Relaxed structures from a DFT study of Pd on Al's site in LaAlO3 (R-3c)

They can include metastable forms and reference structures, such as a clean host or a free molecule. Learned potentials proposed many of the starting structures, and made any amorphous part.

A periodic cell (Al15La16O48Pd, charge -3), relaxed in r2SCAN with forces of up to 0.20 eV/Å left:
80
Lattice="-5.3688 3.0997 8.7405 -5.3688 -3.0997 -8.7405 0 -6.1993 8.7405" pbc="T T T"
La -5.338 -3.131 -5.497
Al -8.024 -1.554 -4.368
O -4.092 -2.387 -3.414
O -6.761 -2.399 -3.256
O -5.407 -4.711 -3.177
Al -5.365 -3.085 -2.181
O -5.276 -1.475 -1.185
La -5.355 -6.262 -1.103
O -3.945 -3.781 -1.131
La -2.609 -1.536 -1.089
O -6.627 -3.823 -0.976
La -8.236 -1.43 -1.016
Al -8.02 -4.65 -0.001
Al -2.7 -4.65 0.014
O -4.096 -5.528 0.915
O -1.538 -1.337 0.906
O -6.764 -0.813 0.949
La -5.388 -3.096 1.038
O -6.751 -5.574 1.097
O -9.367 -1.021 1.157
O -4.141 -0.861 1.173
O -2.931 -3.293 1.306
O -7.985 -3.243 1.26
O -4.953 -7.769 1.653
Al -8.013 -1.557 2.209
Al -2.73 -1.6 2.219
Al -5.324 -6.126 2.256
O -5.356 -4.462 3.097
O -2.58 0.088 3.137
O -1.228 -2.214 3.222
O -8.03 0.136 3.153
La -8.075 -4.658 3.276
La -2.674 -4.633 3.269
O -6.603 -2.128 3.285
La -5.381 0.038 3.264
O -6.65 -6.831 3.441
O -3.925 -6.633 3.475
O -9.264 -2.288 3.462
O -3.937 -2.206 3.509
Al -2.683 -7.708 4.384
Al -5.377 -3.081 4.375
Al -0.015 -3.089 4.357
O -1.565 -3.775 5.176
O -6.831 -3.932 5.258
O -4.066 0.625 5.262
O -6.779 0.624 5.43
La -5.358 -6.241 5.499
O -9.504 -3.961 5.489
O -4.182 -4.019 5.497
La -8.077 -1.517 5.482
La -2.635 -1.502 5.484
O -8.111 -6.29 5.572
O -2.703 -6.304 5.625
O -5.441 -1.672 5.643
Al -8.012 -4.622 6.526
Al -2.716 -4.603 6.484
Al -5.36 -0.033 6.536
O -1.133 -5.112 7.137
O -5.283 1.552 7.389
O -7.929 -2.967 7.484
O -2.686 -2.995 7.52
O -6.527 -5.291 7.567
La -5.363 -3.083 7.679
O -3.94 -0.682 7.653
O -3.89 -5.364 7.801
O -9.139 -5.298 7.754
O -6.65 -0.681 7.821
Al -5.345 -6.199 8.73
Pd -0.766 -5.662 9.079
O -4.095 -2.366 9.722
La -8.093 -4.687 9.786
La -5.32 0.091 9.801
O -5.414 -4.702 9.939
La -2.827 -4.556 9.901
O -6.783 -2.412 9.854
Al -5.403 -3.067 10.943
O -5.317 -1.456 11.904
O -3.966 -3.776 12.012
O -6.625 -3.799 12.166
La -5.331 -3.118 14.269

A periodic cell (Al15La16O48Pd, atomic moments summing to 1 μB), relaxed in r2SCAN with forces of up to 0.20 eV/Å left:
80
Lattice="-5.3688 3.0997 8.7405 -5.3688 -3.0997 -8.7405 0 -6.1993 8.7405" pbc="T T T"
La -5.404 -3.09 -5.424
Al -2.696 -1.557 -4.37
O -5.394 -4.573 -3.394
O -4.103 -2.228 -3.285
O -6.779 -2.278 -3.168
Al -5.375 -3.105 -2.183
O -3.976 -3.934 -1.209
La -5.385 -6.17 -1.105
O -6.652 -3.987 -1.087
La -8.053 -1.604 -1.114
La -2.669 -1.552 -1.112
O -5.358 -1.631 -0.989
Al -2.695 -4.656 0
Al -5.379 -0.007 -0.001
Pd -0.014 -0.006 -0.002
O -5.381 -7.404 0.939
O -8.148 -2.991 0.932
O -2.64 -2.977 0.918
O -6.845 -0.646 1.046
La -5.37 -3.09 1.071
O -1.573 -0.551 1.133
O -4.083 -5.184 1.172
O -6.802 -5.264 1.274
O -4.174 -0.768 1.255
O -9.497 -0.714 1.384
Al -5.379 -6.131 2.225
Al -8.037 -1.576 2.202
Al -2.723 -1.573 2.201
O -6.618 -2.412 3.097
O -1.247 -2.354 3.125
O -3.968 -7.048 3.152
O -6.661 -7.123 3.261
La -2.679 -4.673 3.273
La -8.062 -4.646 3.28
O -9.288 -2.481 3.325
O -3.93 -2.527 3.275
La -5.389 0.012 3.263
O -7.999 -0.109 3.415
O -2.72 -0.114 3.43
O -5.373 -4.768 3.486
Al -5.379 -3.107 4.37
Al -0.011 -3.108 4.369
Al -2.696 1.542 4.369
O -8.037 -6.101 5.307
O -2.757 -6.104 5.322
O -5.386 -1.448 5.256
O -1.47 -3.732 5.416
La -5.364 -6.228 5.48
O -6.829 -3.689 5.462
La -2.701 -1.565 5.456
La -8.077 -1.54 5.465
O -4.098 0.909 5.478
O -9.512 -3.861 5.614
O -4.14 -3.803 5.642
O -6.792 0.833 5.586
Al -8.036 -4.642 6.537
Al -2.719 -4.638 6.538
Al -5.38 -0.083 6.514
O -1.26 -5.5 7.353
O -6.584 -5.444 7.483
O -3.957 -0.948 7.466
O -9.187 -5.662 7.608
O -6.675 -1.026 7.57
O -3.913 -5.565 7.694
La -5.389 -3.123 7.668
O -8.117 -3.234 7.819
O -2.608 -3.221 7.807
O -5.38 1.189 7.8
Al -2.696 -1.557 8.741
O -5.401 -4.582 9.728
La -8.093 -4.659 9.848
O -4.108 -2.229 9.826
La -5.367 -0.044 9.847
La -2.705 -4.607 9.855
O -6.784 -2.281 9.948
Al -5.386 -3.109 10.923
O -3.98 -3.936 11.905
O -6.657 -3.988 12.024
O -5.366 -1.643 12.134
La -5.353 -3.125 14.164

A periodic cell (Al39La40O120Pd, atomic moments summing to 1 μB), relaxed in r2SCAN:
200
Lattice="-2.6844 -4.6495 13.1107 8.0532 7.7492 8.7405 -13.4219 1.5498 4.3702" pbc="T T T"
Pd 0.001 0 0.001
O 1.442 2.392 3.224
La -5.372 0 3.282
La -0.006 0.007 3.306
O -1.253 2.148 3.269
O -2.816 -0.077 3.405
Al -8.059 1.555 4.367
Al -2.69 1.554 4.379
O -2.572 3.169 5.372
O 2.781 3.163 5.387
La -2.687 -1.547 5.471
O 1.245 0.939 5.468
O -9.512 0.95 5.451
O -4.132 0.971 5.48
La -5.378 3.107 5.463
La 0.003 3.104 5.476
O -6.823 0.721 5.556
O -1.442 0.725 5.552
Al -10.71 -0.016 6.578
Al -5.369 0.001 6.557
Al -0.001 0 6.562
Al -2.684 4.649 6.556
Al 2.687 4.649 6.559
O -9.275 -0.74 7.539
O -3.916 -0.72 7.549
O -6.602 -0.959 7.649
La -2.683 1.542 7.645
La -8.055 1.555 7.646
O -9.307 3.71 7.641
O -3.934 3.688 7.623
O 1.432 3.709 7.644
O -6.623 3.91 7.559
O -1.248 3.925 7.574
O 4.118 3.915 7.571
La 5.379 6.178 7.64
O -1.241 -0.945 7.654
O -5.474 1.478 7.748
O -0.094 1.49 7.733
O 2.597 6.137 7.736
O -10.81 1.481 7.754
Al -8.053 -1.55 8.741
Al -2.687 -1.549 8.742
Al -10.737 3.105 8.749
Al -5.37 3.095 8.731
Al 0.003 3.099 8.742
O -13.332 0.064 9.745
O -7.968 0.075 9.726
O -2.594 0.063 9.745
O -5.258 4.708 9.695
O -4.153 -2.137 9.808
La -10.741 0.009 9.841
La -5.377 0.01 9.827
La -0.007 0.016 9.833
O -1.428 2.484 9.837
La -8.063 4.647 9.827
La -2.679 4.638 9.82
La 2.681 4.649 9.831
O 0.099 4.706 9.75
O 1.233 7.146 9.824
O -1.45 -2.381 9.929
O -9.491 2.289 9.927
O -4.113 2.284 9.914
O 1.251 2.271 9.91
O -6.802 2.5 9.852
O -1.441 6.914 9.915
O 3.888 6.9 9.946
O 6.486 7.22 9.895
Al -5.396 -3.084 10.904
Al -8.06 1.545 10.928
Al -2.679 1.549 10.926
Al 2.685 1.55 10.926
Al -5.372 6.126 10.884
Al 0.007 6.196 10.921
Al 5.337 6.183 10.949
O -3.904 -3.789 11.811
O -11.979 0.826 11.932
O -6.623 0.801 11.925
O -1.246 0.808 11.929
O -6.643 5.144 11.947
O -3.917 5.4 11.898
O 1.448 5.479 11.931
La -8.058 -1.552 12.026
La -2.682 -1.52 12.018
O -9.306 0.58 12.003
O -3.94 0.618 12.012
O 1.434 0.594 11.999
La -10.733 3.096 12.022
La -5.362 3.073 12.014
La 0.004 3.098 12.014
O 4.13 5.221 12.017
O -1.238 5.259 12.019
La -2.665 7.695 11.998
O -10.844 -1.621 12.117
O -5.445 -1.616 12.122
O -0.115 -1.621 12.13
O -8.18 2.998 12.139
O -2.746 3.018 12.118
O 2.573 3.032 12.114
O -5.541 7.452 12.108
O -0.096 7.69 12.1
Al -10.739 0.001 13.111
Al -5.374 0.011 13.117
Al 0.002 0.016 13.117
Al -8.055 4.633 13.105
Al -2.678 4.637 13.106
Al 2.686 4.648 13.111
O -7.956 -3.041 14.123
O -2.511 -2.803 14.115
O -10.626 1.617 14.109
O -5.307 1.63 14.105
O 0.127 1.651 14.083
O -7.937 6.27 14.092
O -2.608 6.264 14.101
O 2.792 6.27 14.106
La -10.734 -3.1 14.2
La -5.388 -3.047 14.224
O -12.182 -0.572 14.207
O -6.814 -0.61 14.204
La -8.056 1.552 14.208
La -2.691 1.575 14.208
La 2.681 1.553 14.201
O -4.112 4.031 14.21
O -9.486 4.055 14.223
O 1.254 4.068 14.219
La -5.371 6.169 14.203
La 0.004 6.201 14.196
O -9.5 -0.83 14.292
O -4.135 -0.752 14.325
O -1.41 -0.495 14.275
O -6.806 3.841 14.294
O -1.43 3.847 14.298
O 3.927 3.823 14.291
O -4.149 8.438 14.412
Al -13.389 -1.534 15.273
Al -8.059 -1.548 15.302
Al -2.68 -1.477 15.338
Al -5.373 3.1 15.297
Al 0.007 3.104 15.295
O -14.538 -2.572 16.327
O -11.94 -2.251 16.276
O -6.611 -2.265 16.308
O -9.304 2.377 16.313
O -3.939 2.365 16.309
O 1.439 2.36 16.296
O -6.602 7.03 16.294
O -9.285 -2.497 16.399
La -10.733 -0.001 16.393
La -5.373 0.011 16.402
La 0.012 0.003 16.394
O -1.25 2.149 16.371
O -6.625 2.165 16.386
La -8.046 4.632 16.39
La -2.675 4.639 16.395
La 2.688 4.641 16.382
O -3.9 6.785 16.415
O -8.151 -0.057 16.472
O -2.794 -0.059 16.527
O -5.458 4.586 16.478
O -0.084 4.575 16.497
O 5.279 4.585 16.477
Al 2.685 1.545 17.474
Al -8.055 1.55 17.481
Al -2.683 1.554 17.491
Al -5.365 6.198 17.481
O -10.649 -1.488 18.487
O -7.958 3.159 18.49
O -2.578 3.171 18.474
O 2.758 3.168 18.468
La -13.43 -1.528 18.583
O -6.804 0.724 18.648
O -9.485 0.94 18.579
O 1.255 0.94 18.582
O -4.118 0.961 18.599
La -5.368 3.106 18.577
La 0.002 3.096 18.577
O -6.811 5.594 18.569
O -1.451 5.608 18.573
O -12.17 0.734 18.652
O -1.429 0.739 18.663
O -4.136 5.369 18.673
O 1.223 5.389 18.684
Al -10.739 0 19.664
Al -8.052 4.65 19.661
Al -2.683 4.648 19.666
La -8.055 1.546 20.745
O -3.92 3.678 20.743
O -6.61 3.924 20.671
O -1.23 3.928 20.666
O -10.834 1.486 20.835
La -2.674 1.542 20.76
O -9.297 3.71 20.755
O 1.46 3.698 20.772
La -5.365 6.197 20.751
O -5.48 1.48 20.85
Al -5.362 3.094 21.844
Al 0.006 3.094 21.855
O -5.237 4.726 22.818
La -8.046 4.642 22.918
O -9.494 2.257 22.998
O -6.8 2.501 22.953

A periodic cell (Al15La16O48Pd, charge +1), relaxed in HSE06 with forces of up to 0.12 eV/Å left:
80
Lattice="-5.3688 3.0997 8.7405 -5.3688 -3.0997 -8.7405 0 -6.1993 8.7405" pbc="T T T"
La -5.377 -3.093 -5.44
O -5.222 -4.633 -3.287
O -6.794 -2.44 -3.268
O -4.109 -2.177 -3.27
Al -5.375 -3.093 -2.189
La -5.363 -6.126 -1.1
O -6.647 -4.001 -1.1
O -3.96 -3.753 -1.101
La -8.007 -1.595 -1.094
O -5.516 -1.553 -1.082
La -2.754 -1.563 -1.097
Al -2.692 -4.643 0.004
O -5.081 -7.703 1.105
O -6.787 -5.578 1.074
O -4.112 -5.227 1.131
O -7.872 -3.102 1.11
La -5.379 -3.09 1.117
O -2.504 -3.053 1.05
O -9.54 -1.029 1.143
O -4.151 -0.916 1.134
O -6.838 -0.613 1.068
O -1.526 -0.503 1.127
Al -5.378 -6.158 2.212
Al -8.029 -1.559 2.213
Al -2.719 -1.562 2.211
O -6.637 -7.144 3.247
O -1.238 -2.169 3.238
O -3.958 -6.801 3.304
La -2.684 -4.654 3.293
La -8.067 -4.643 3.289
O -5.59 -4.646 3.299
O -9.282 -2.487 3.312
O -3.929 -2.521 3.28
O -6.599 -2.145 3.274
O -8.247 0.009 3.266
La -5.372 0.013 3.286
O -2.883 -0.027 3.326
Al -2.691 -7.742 4.374
Al -5.376 -3.093 4.373
Al -0.007 -3.093 4.374
O -7.87 -6.159 5.422
O -1.47 -3.7 5.436
O -5.16 -1.541 5.449
O -6.795 0.613 5.443
La -5.38 -6.2 5.46
O -2.506 -6.195 5.483
O -9.514 -4.019 5.508
O -4.153 -4.041 5.474
O -6.822 -3.666 5.468
La -8.067 -1.536 5.456
La -2.681 -1.543 5.458
O -4.115 0.956 5.5
Al -8.033 -4.624 6.537
Al -2.723 -4.628 6.535
Al -5.374 -0.029 6.535
O -9.226 -5.684 7.62
O -6.601 -5.271 7.612
O -1.212 -5.157 7.604
La -5.376 -3.096 7.632
O -2.881 -3.084 7.638
O -6.64 -0.959 7.616
O -5.671 1.517 7.642
O -3.915 -5.573 7.68
O -8.25 -3.134 7.698
O -3.965 -0.609 7.672
Al -5.376 -6.193 8.744
Pd -0.007 -6.194 8.744
Al -2.691 -1.543 8.744
La -7.995 -4.623 9.845
O -5.234 -4.634 9.829
La -2.744 -4.593 9.843
O -6.792 -2.433 9.849
O -4.104 -2.186 9.847
La -5.389 -0.06 9.846
Al -5.377 -3.094 10.936
O -6.642 -4.011 12.017
O -3.958 -3.746 12.016
O -5.528 -1.554 12.034
Al -2.691 -4.643 13.115
La -5.378 -3.094 14.188

A periodic cell (Al15La16O48Pd, net moment 1 μB), relaxed in HSE06:
80
Lattice="-5.3688 3.0997 8.7405 -5.3688 -3.0997 -8.7405 0 -6.1993 8.7405" pbc="T T T"
La -5.386 -3.072 -5.449
Al -2.685 -1.55 -4.369
O -6.709 -2.437 -3.357
O -5.178 -4.644 -3.281
O -4.022 -2.212 -3.19
Al -5.368 -3.103 -2.187
O -6.716 -3.992 -1.181
La -5.387 -6.176 -1.073
La -8.041 -1.579 -1.105
O -5.569 -1.556 -1.092
La -2.739 -1.564 -1.098
O -4.03 -3.765 -1.014
Al -2.685 -4.65 0.001
Al -5.37 -0.001 0.001
Pd -0.001 0 0.001
O -6.709 -5.559 0.991
O -2.418 -3.047 1.031
O -9.355 -1.046 0.971
O -4.035 -0.893 1.019
O -7.811 -3.127 1.125
La -5.364 -3.093 1.091
O -4.982 -7.585 1.195
O -4.011 -5.173 1.249
O -6.709 -0.653 1.178
O -1.393 -0.552 1.3
Al -5.356 -6.136 2.229
Al -8.033 -1.562 2.204
Al -2.705 -1.563 2.202
O -6.716 -7.119 3.177
O -9.387 -2.452 3.203
O -4.028 -2.497 3.162
O -8.321 0.033 3.219
La -8.088 -4.645 3.285
O -5.656 -4.63 3.297
La -2.669 -4.641 3.29
La -5.375 0 3.271
O -2.926 -0.028 3.323
O -6.705 -2.158 3.391
O -1.344 -2.213 3.357
O -4.018 -6.756 3.458
Al -5.37 -3.1 4.371
Al -0.001 -3.1 4.371
Al -2.685 1.55 4.371
O -6.721 0.556 5.284
O -7.812 -6.172 5.42
O -9.396 -3.988 5.385
O -4.035 -4.041 5.351
O -5.083 -1.57 5.446
La -5.362 -6.2 5.471
O -2.417 -6.233 5.523
O -1.352 -3.749 5.539
La -8.071 -1.559 5.452
La -2.65 -1.555 5.457
O -6.711 -3.703 5.581
O -4.023 0.918 5.565
Al -8.034 -4.636 6.541
Al -2.707 -4.638 6.538
Al -5.383 -0.063 6.514
O -9.347 -5.648 7.442
O -6.729 -1.026 7.494
O -5.758 1.385 7.548
O -4.03 -5.546 7.564
O -2.929 -3.074 7.617
O -6.704 -5.306 7.724
O -8.322 -3.153 7.711
La -5.376 -3.106 7.652
O -1.383 -5.154 7.771
O -4.03 -0.642 7.751
Al -2.685 -1.55 8.741
La -8.002 -4.635 9.84
O -5.171 -4.643 9.834
La -2.698 -4.622 9.847
O -6.71 -2.435 9.757
La -5.353 -0.023 9.816
O -4.023 -2.208 9.923
Al -5.371 -3.096 10.929
O -6.717 -3.988 11.933
O -5.561 -1.556 12.023
O -4.03 -3.763 12.099
La -5.352 -3.129 14.191

A periodic cell (Al15La16O48Pd, charge -1, net moment 2 μB), relaxed in HSE06:
80
Lattice="-5.3688 3.0997 8.7405 -5.3688 -3.0997 -8.7405 0 -6.1993 8.7405" pbc="T T T"
La -5.388 -3.091 -5.486
Al -2.685 -1.55 -4.369
O -6.703 -2.439 -3.363
O -5.173 -4.64 -3.281
O -4.018 -2.204 -3.182
Al -5.368 -3.102 -2.187
O -6.705 -4.003 -1.179
La -5.388 -6.213 -1.079
O -5.575 -1.558 -1.091
La -8.054 -1.547 -1.08
La -2.727 -1.546 -1.082
O -4.02 -3.755 -1.017
Al -2.685 -4.65 0.001
Al -5.37 0 0.001
Pd -0.001 0 0.001
O -6.715 -5.605 0.965
O -2.425 -3.058 1.038
O -9.283 -1.121 1.018
O -4.062 -0.906 1.027
La -5.353 -3.101 1.081
O -4.966 -7.592 1.185
O -4.019 -5.177 1.242
O -7.753 -3.176 1.161
O -6.7 -0.648 1.181
O -1.486 -0.562 1.375
Al -5.36 -6.153 2.217
Al -8.013 -1.583 2.215
Al -2.726 -1.566 2.225
O -6.715 -7.166 3.144
O -9.373 -2.471 3.225
O -4.029 -2.523 3.164
O -8.316 0.027 3.236
La -8.096 -4.661 3.275
La -2.659 -4.651 3.284
O -5.673 -4.645 3.288
La -5.386 0.014 3.273
O -1.343 -2.221 3.366
O -6.691 -2.147 3.403
O -2.985 -0.049 3.386
O -4.021 -6.762 3.451
Al -5.37 -3.1 4.371
Al -0.001 -3.1 4.371
Al -2.685 1.55 4.371
O -4.049 -4.052 5.339
O -6.718 0.562 5.291
O -7.754 -6.151 5.356
O -9.397 -3.98 5.376
La -5.353 -6.214 5.47
O -2.424 -6.227 5.506
O -1.366 -3.729 5.517
O -5.066 -1.555 5.454
La -8.08 -1.549 5.458
La -2.643 -1.539 5.468
O -6.71 -3.677 5.579
O -4.024 0.966 5.599
Al -8.013 -4.634 6.518
Al -2.726 -4.617 6.527
Al -5.379 -0.047 6.525
O -9.254 -5.637 7.367
O -6.72 -1.022 7.5
O -4.04 -5.551 7.561
O -2.986 -3.024 7.582
O -5.774 1.392 7.557
O -6.677 -5.294 7.716
O -1.456 -5.078 7.724
O -8.314 -3.142 7.705
La -5.387 -3.099 7.661
O -4.024 -0.595 7.778
Al -2.685 -1.55 8.741
La -8.012 -4.655 9.825
La -2.685 -4.653 9.822
O -5.164 -4.642 9.833
O -6.72 -2.445 9.76
La -5.352 0.013 9.822
O -4.035 -2.197 9.921
Al -5.371 -3.098 10.929
O -6.722 -3.996 11.924
O -5.566 -1.56 12.024
O -4.036 -3.761 12.105
La -5.351 -3.109 14.228

A periodic cell (Al15La16O48Pd, charge -2, net moment 1 μB), relaxed in HSE06 with forces of up to 0.12 eV/Å left:
80
Lattice="-5.3688 3.0997 8.7405 -5.3688 -3.0997 -8.7405 0 -6.1993 8.7405" pbc="T T T"
La -5.387 -3.087 -5.649
Al -2.697 -1.556 -4.377
O -5.246 -4.658 -3.273
O -4.115 -2.198 -3.293
O -6.817 -2.435 -3.24
Al -5.371 -3.101 -2.206
La -5.363 -6.204 -1.054
O -6.612 -4 -1.084
O -3.949 -3.736 -1.114
La -8.017 -1.536 -1.088
O -5.495 -1.541 -1.101
La -2.735 -1.549 -1.062
Al -8.054 -4.632 -0.009
O -2.489 -3.088 1.024
O -6.828 -0.588 1.019
O -6.805 -5.56 1.076
O -4.104 -5.19 1.128
O -7.827 -3.129 1.123
La -5.369 -3.099 1.077
O -5.145 -7.596 1.212
O -9.458 -1.086 1.204
O -4.204 -0.954 1.153
O -1.635 -0.53 1.253
Al -5.37 -6.143 2.219
Al -8.024 -1.567 2.194
Al -2.733 -1.559 2.217
La -2.651 -4.663 3.241
O -1.212 -2.176 3.219
O -6.565 -2.111 3.234
O -8.249 0.032 3.229
O -6.656 -7.143 3.277
O -3.94 -6.748 3.349
La -8.086 -4.674 3.262
O -5.613 -4.635 3.281
O -3.903 -2.572 3.256
La -5.389 0.046 3.261
O -9.232 -2.522 3.376
O -2.962 -0.049 3.43
Al -5.366 -3.088 4.352
Al -0.008 -3.092 4.365
O -1.528 -3.691 5.319
La -5.363 -6.242 5.445
O -7.841 -6.139 5.388
O -6.849 -3.621 5.407
O -5.089 -1.537 5.391
O -6.804 0.554 5.369
O -2.505 -6.228 5.487
O -9.555 -4.055 5.54
O -4.177 -4.077 5.469
La -8.106 -1.527 5.456
La -2.646 -1.522 5.461
O -4.159 1.037 5.567
Al -7.962 -4.603 6.517
Al -2.71 -4.617 6.501
Al -5.406 -0.094 6.519
O -6.389 -5.213 7.493
O -1.271 -5.034 7.493
O -6.659 -1.194 7.49
La -5.322 -3.114 7.643
O -2.875 -3.034 7.587
O -3.841 -5.568 7.725
O -8.806 -5.55 7.742
O -8.282 -3.115 7.678
O -3.932 -0.613 7.653
O -5.917 1.077 7.748
Pd -5.269 2.964 8.385
Al -5.347 -6.172 8.734
Al -8.044 -1.571 8.708
La -8.117 -4.653 9.801
La -2.61 -4.653 9.78
O -5.189 -4.641 9.836
O -6.798 -2.463 9.844
O -4.108 -2.174 9.828
La -5.379 0.021 9.798
Al -5.364 -3.103 10.905
O -6.622 -3.993 12.036
O -3.959 -3.742 12.022
O -5.51 -1.564 12.025
Al -2.706 -4.637 13.133
La -5.407 -3.072 14.168

A periodic cell (Al15La16O48Pd, charge -3), relaxed in HSE06:
80
Lattice="-5.3688 3.0997 8.7405 -5.3688 -3.0997 -8.7405 0 -6.1993 8.7405" pbc="T T T"
La -5.37 -3.099 -5.713
Al -5.362 -6.194 -4.346
Al -8.052 -1.557 -4.346
Al -2.692 -1.55 -4.347
O -5.219 -4.656 -3.261
O -6.792 -2.445 -3.254
O -4.089 -2.186 -3.252
Al -5.367 -3.101 -2.191
O -6.624 -4.014 -1.09
O -3.953 -3.727 -1.084
O -5.529 -1.559 -1.082
La -5.379 -6.252 -1.038
La -8.074 -1.525 -1.046
La -2.658 -1.525 -1.041
O -6.817 -5.584 1.055
O -4.102 -5.199 1.144
O -7.821 -3.138 1.136
La -5.367 -3.1 1.056
O -2.485 -3.109 1.053
O -4.171 -0.946 1.133
O -6.794 -0.595 1.06
O -5.123 -7.627 1.215
O -9.421 -1.046 1.225
O -1.561 -0.613 1.227
Al -5.373 -6.159 2.212
Al -8.018 -1.565 2.212
Al -2.714 -1.572 2.211
O -3.92 -2.555 3.247
O -6.653 -7.139 3.274
La -8.069 -4.669 3.259
La -2.659 -4.65 3.256
O -5.624 -4.637 3.263
O -1.236 -2.196 3.279
O -6.572 -2.117 3.257
O -8.228 0.023 3.281
La -5.378 0.024 3.259
O -3.938 -6.747 3.371
O -9.241 -2.524 3.372
O -2.93 -0.042 3.378
Al -5.368 -3.098 4.353
O -7.859 -6.162 5.406
O -4.158 -4.095 5.411
O -1.462 -3.724 5.414
O -6.832 -3.639 5.42
O -5.097 -1.553 5.411
O -6.775 0.588 5.401
La -5.357 -6.256 5.474
O -2.483 -6.201 5.504
O -9.496 -4.045 5.508
La -8.11 -1.533 5.476
La -2.639 -1.511 5.476
O -4.121 0.951 5.511
Al -7.969 -4.618 6.534
Al -2.749 -4.593 6.533
Al -5.388 -0.086 6.534
O -6.405 -5.215 7.494
O -3.012 -2.94 7.5
O -6.684 -1.162 7.486
La -5.365 -3.101 7.648
O -3.918 -5.595 7.665
O -8.276 -3.115 7.676
O -3.938 -0.58 7.678
O -8.767 -5.561 7.82
O -1.533 -4.84 7.813
O -5.829 1.072 7.818
Al -5.353 -6.181 8.722
Al -8.049 -1.572 8.719
Al -2.705 -1.539 8.722
La -8.128 -4.675 9.835
La -2.626 -4.7 9.83
O -5.188 -4.647 9.828
O -6.802 -2.476 9.83
O -4.11 -2.165 9.836
La -5.352 0.078 9.829
Al -5.369 -3.099 10.87
O -6.638 -4.009 11.999
O -3.953 -3.747 12.004
O -5.523 -1.552 12.003
La -5.37 -3.1 14.018
Pd -5.344 -3.12 16.482

A periodic cell (Al15La16O48Pd, charge +1), relaxed in DD-RSH-CAM:
80
Lattice="-5.3688 3.0997 8.7405 -5.3688 -3.0997 -8.7405 0 -6.1993 8.7405" pbc="T T T"
La -5.375 -3.091 -5.44
O -5.228 -4.633 -3.286
O -6.793 -2.438 -3.267
O -4.108 -2.181 -3.27
Al -5.375 -3.093 -2.188
La -5.363 -6.127 -1.099
O -6.649 -3.997 -1.099
O -3.961 -3.755 -1.102
La -8.008 -1.589 -1.097
O -5.513 -1.552 -1.082
La -2.751 -1.563 -1.098
Al -2.692 -4.644 0.003
O -5.095 -7.709 1.102
O -6.786 -5.573 1.078
O -4.11 -5.236 1.127
O -7.879 -3.101 1.108
La -5.378 -3.094 1.114
O -2.512 -3.055 1.053
O -9.537 -1.016 1.138
O -4.147 -0.912 1.132
O -6.832 -0.619 1.071
O -1.514 -0.513 1.123
Al -5.377 -6.158 2.213
Al -8.03 -1.56 2.213
Al -2.719 -1.562 2.211
O -6.638 -7.136 3.25
O -1.243 -2.173 3.242
O -3.958 -6.806 3.302
La -2.685 -4.651 3.29
La -8.067 -4.643 3.289
O -5.579 -4.646 3.298
O -9.287 -2.481 3.311
O -3.935 -2.511 3.279
O -6.604 -2.153 3.273
O -8.238 0.006 3.267
La -5.369 0.015 3.288
O -2.875 -0.026 3.323
Al -2.692 -7.743 4.374
Al -5.376 -3.093 4.374
Al -0.007 -3.093 4.374
O -7.877 -6.162 5.423
O -1.465 -3.706 5.436
O -5.173 -1.541 5.45
O -6.794 0.619 5.445
La -5.382 -6.203 5.459
O -2.514 -6.193 5.48
O -9.509 -4.014 5.506
O -4.147 -4.034 5.474
O -6.817 -3.677 5.468
La -8.067 -1.536 5.458
La -2.685 -1.544 5.458
O -4.114 0.95 5.498
Al -8.033 -4.626 6.536
Al -2.721 -4.627 6.535
Al -5.375 -0.029 6.535
O -9.238 -5.674 7.625
O -6.605 -5.275 7.615
O -1.214 -5.17 7.61
La -5.374 -3.092 7.634
O -2.873 -3.086 7.639
O -6.642 -0.951 7.62
O -5.657 1.522 7.646
O -3.92 -5.567 7.676
O -8.24 -3.133 7.693
O -3.965 -0.613 7.669
Al -5.376 -6.193 8.744
Pd -0.007 -6.193 8.744
Al -2.692 -1.544 8.744
La -8 -4.623 9.846
O -5.239 -4.634 9.829
La -2.744 -4.597 9.844
O -6.792 -2.432 9.85
O -4.104 -2.189 9.847
La -5.389 -0.06 9.847
Al -5.378 -3.094 10.935
O -6.644 -4.006 12.018
O -3.959 -3.748 12.015
O -5.524 -1.554 12.034
Al -2.692 -4.644 13.114
La -5.377 -3.096 14.188
